Calculated properties

| crystal | symmetry | case | functional | remark | result | measured |
|---|---|---|---|---|---|---|
| Li4MgO3 | Imm2, #44 | - | HSE06 | - | volume 9 Å³/atom | - |
| NiPt2Si6 | Immm, #71 | - | r2SCAN | - | shear modulus 32 GPa; Young's modulus 91 GPa | - |
| HfAuIn | P-62m, #189 | - | r2SCAN | - | net moment 0.0 μB/atom | - |
| ZnBe2N2 | P-3m1, #164 | - | r2SCAN | - | calculated least direct gap 4.17 eV | - |
| L12 TaCo3 | Pm-3m | double counting: fixed, kelvin: 600 | r²SCAN+DMFT at 600 K with a fixed double counting, paramagnetic | - | paramagnet's gap by DMFT 0.0 eV; mass enhancement by DMFT 1.41 | - |
| Mg12Zn7Al2(0001) surface | P3, #143 | - | the study of adsorption in HSE06+D4 (starting from r²SCAN's structures) | - | adsorption energy of OH by HSE06+D4 -1.59 eV; adsorption energy of Cl by HSE06+D4 -1.80 eV; adsorption energy of Cl less that of OH by HSE06+D4 -0.22 eV | - |
| TaWB2 | C2/m | - | PBEsol | - | volume 11 Å³/atom | - |
| CoAlO3 | Pna21, #33 | - | r2SCAN | - | volume 8 Å³/atom | - |
| La3O4(01-13) surface | P-3m1, #164 | - | r2SCAN | - | ionization energy 1.8 eV | - |
| KSb | P21/c, #14 | - | r²SCAN+rVV10 | - | net moment 0.0 μB/atom | - |
| V13S27 | P-1 | - | r2SCAN | - | shear modulus 20 GPa; Young's modulus 50 GPa | - |
| Re3TcC2 | P-6m2 | - | r2SCAN | - | bulk modulus 405 GPa | - |
| TiSn3O5 | Pmc21, #26 | - | r2SCAN | - | density 5.74 g/cm³; energy above competing phases 72 meV/atom; cohesive energy 5.16 eV/atom | - |
| YHfIr2 | Fm-3m, #225 | - | r2SCAN | - | density 14.55 g/cm³; energy above competing phases 103 meV/atom; cohesive energy 7.04 eV/atom; states at Fermi level 0.69 per eV per atom | - |
| Co5Pt4(211) surface | I4/mmm, #139 | - | r2SCAN | - | surface energy 2.1 J/m2 | - |
| cadmium thioaluminate | Pnma, #62 | - | r2SCAN | - | volume 23 Å³/atom | CdAl2S4 (I-4): volume 22.82 Å³/atom (diffraction) |
| Rh4PdCu4Zn7Ge2(109) surface | P4/mmm, #123 | - | r2SCAN | on (109), next to Rh | barrier to splitting adsorbed H2 in r2SCAN 0.05 eV; transition-state energy for splitting H2 in r2SCAN -0.24 eV | - |
| SbAs7S6 | Pm, #6 | - | r²SCAN+D4 | - | density 3.59 g/cm³; energy above competing phases 30 meV/atom | - |
| YO(OH) | I4/m | - | r2SCAN | - | bulk modulus 66 GPa | - |
| LaV3O9 | P21/m, #11 | - | HSE06 | - | calculated band gap 4.3 eV | - |
| NaZr6C3O6 | P-31m | - | r2SCAN | - | volume 14 Å³/atom | - |
| Na5WSbSe8 | Fdd2, #43 | - | HSE06 | - | calculated least direct gap 2.26 eV | - |
| Mo2N3(10-12) surface | P63/mcm, #193 | - | r2SCAN | - | surface energy 1.8 J/m2 | - |
| Ba2Sr2SnTe5 | C2, #5 | - | HSE06 | - | calculated least direct gap 2.46 eV; calculated band gap with spin-orbit coupling 2.20 eV; density 5.08 g/cm³; energy above competing phases 33 meV/atom | - |
| TlZr2S4 | P21/m | compare: mixture | PBEsol | - | band gap in PBEsol 0.00 eV | - |
| InIrO4 | Cmmm | - | r2SCAN | - | density 8.64 g/cm³; energy above competing phases 29 meV/atom; cohesive energy 4.70 eV/atom | - |
| Zr3Sb | Cmcm, #63 | - | r2SCAN | - | energy of formation -0.5 eV/atom | - |
| MgPdIn | F-43m, #216 | - | r2SCAN | - | density 6.45 g/cm³; energy above competing phases 55 meV/atom; cohesive energy 3.23 eV/atom; states at Fermi level 0.44 per eV per atom | - |
| HfTiW4 | F-43m, #216 | - | r2SCAN | - | bulk modulus 229 GPa | - |
| Mg6Ge9N16 | P1 | - | HSE06 | - | calculated least direct gap 2.98 eV | - |
| VNF | P4/mmm, #123 | - | r2SCAN | - | largest atomic moment 0.83 μB; magnetisation 0.32 T; size of the spin polarisation at Fermi level 81 %; lead of parallel spins over the best other order 8 meV per magnetic atom | - |
| Nb3Pd2Pt6Au | C2/m, #12 | - | r2SCAN | - | energy of formation -0.6 eV/atom | - |